| Compound | Symmetry | System | experiment | Theory | Remark | Result |
|---|---|---|---|---|---|---|
| dolomite CaMg(CO3)2 | R-3 | - | bulk modulus = 94.9 GPa (dolomite, isotropic polycrystal average) | optB86b-vdW, Reuss's bound, as under hydrostatic pressure | - | bulk modulus 91 GPa |
| bixbyite indium oxide | Ia-3, no. 206 | on the r2SCAN structure | electronic permittivity = 3.95 | HSE06 hybrid DFT | on the structure from r²SCAN | electronic permittivity 4.04 |
| dhcp lanthanum | P63/mmc, no. 194 | - | - | optB88-vdW | - | net magnetic moment 0.00 μB per atom |
| perovskite KNiF3 | Pm-3m | - | bulk modulus = 85 GPa (from the measured elastic constants of Rousseau et al. 1974) | DFT-LDA | - | bulk modulus 102 GPa |
| tiemannite (mercury selenide) | - | - | formation enthalpy = -10.4 kcal/mol (298 K) | r²SCAN+rVV10, corrected for spin-orbit coupling | - | formation energy -0.24 eV per atom |
| defect chalcopyrite HgIn2Te4 | I-4 | on the r2SCAN+rVV10 structure | band gap = 0.86 eV (defect chalcopyrite, 298 K, structure assignment uncertain) | r²SCAN0 | - | calculated band gap 2.12 eV |
| Ba2NiWO6 | Fm-3m | - | ordered moment = 2.3 μB (perovskite, for Ni, neutron diffraction) | revPBE | - | spin moment of Ni 1.58 μB |
| Ag | Fm-3m | - | C44 = 46.1 GPa (A1, single crystal, 298 K, adiabatic) | RPBE | - | elastic constant C33 91.6 GPa; elastic constant C44 35.2 GPa; elastic constant C66 35.2 GPa |
| orthorhombic samarium aluminate | - | - | - | PBE+D3 | of the electrons alone, at long wavelengths | refractive index 2.09; birefringence 0.0425 |
| AlB2-type ZrB2 | P6/mmm | - | bulk modulus = 215 GPa (AlB2 type) | HSE06+D3 | - | bulk modulus 268 GPa |
| PbO | P4/nmm | - | - | DFT (PBEsol) | - | electronic permittivity 6.52 |
| Ru2TiSi | Fm-3m, no. 225 | - | - | PBE0 | - | formation energy -1.23 eV per atom |
| antifluorite potassium oxide | Fm-3m, no. 225 | - | a = 6.449 Å (antifluorite) | LAK | - | lattice constant a 6.373 Å |
| iron monoaluminide | Pm-3m, no. 221 | - | volume = 12.32 Å³/atom (diffraction) | revPBE+D3 | - | volume 11.4 Å³ per atom |
| rock-salt silver chloride | Fm-3m, no. 225 | - | bulk modulus = 44.1 GPa (298 K, adiabatic) | BLYP | - | bulk modulus 35 GPa |
| LiOH | P4/nmm | - | - | vdW-DF-cx | - | calculated least direct gap 4.20 eV |
| orthorhombic bismuth tantalate | - | - | BiTaO4 (P-1): band gap = 3.06 eV (powder, UV-vis diffuse reflectance) | HSEsol | - | calculated least direct gap 4.53 eV |
| pyrite iron disulfide | - | - | - | B3LYP | - | spin moment of Fe 0.00 μB |
| magnesium metasilicate ilmenite | - | - | shear modulus = 132 GPa (single crystal, Brillouin spectroscopy at room conditions), Poisson's ratio = 0.24 (akimotoite), C11 = 472 GPa (ilmenite, single crystal), C12 = 168 GPa (ilmenite, single crystal), C13 = 70 GPa (ilmenite, single crystal); MgSiO3 (phase not stated): Young's modulus = 90 GPa (ceramic) | r²SCAN0 | - | isotropic shear modulus 143 GPa; isotropic Young's modulus 355 GPa; isotropic Poisson's ratio 0.239; elastic constant C11 496 GPa; elastic constant C12 164 GPa; elastic constant C13 87.9 GPa |
| cubic BaZrO3 | Pm-3m | - | - | SCAN | - | bulk modulus 161 GPa |
| omeiite (OsAs2) | Pnnm | - | volume = 16.82 Å³/atom (diffraction) | rVV10 | - | volume 18.0 Å³ per atom |
| Zr5Ge3 | P63/mcm, no. 193 | - | - | revPBE | - | net magnetic moment 0.00 μB per atom |
| wurtzite CdS | P63mc | - | a = 4.137, c = 6.716 Å (300 K) | r²SCAN+rVV10 | - | lattice constant a 4.146 Å; lattice constant c 6.731 Å |
| Heusler Ru2MnGa | Fm-3m | - | - | BEEF-vdW | - | formation energy -0.27 eV per atom |